DFT results

rev-vdW-DF2 run on PbSnO₃ in Cmcm, No. 63, lattice parameters set to PbGeO₃ values finished: computed minimum direct band gap = 2.649 eV; vs experiment: unstrained PbSnO3 (Fd-3m): band gap = 2.8 eV (powder, UV-vis diffuse reflectance)
HSE06@PBE run on RbTlBi2O4 in C2, +2% uniaxial strain along [100] finished: computed minimum direct band gap = 3.182 eV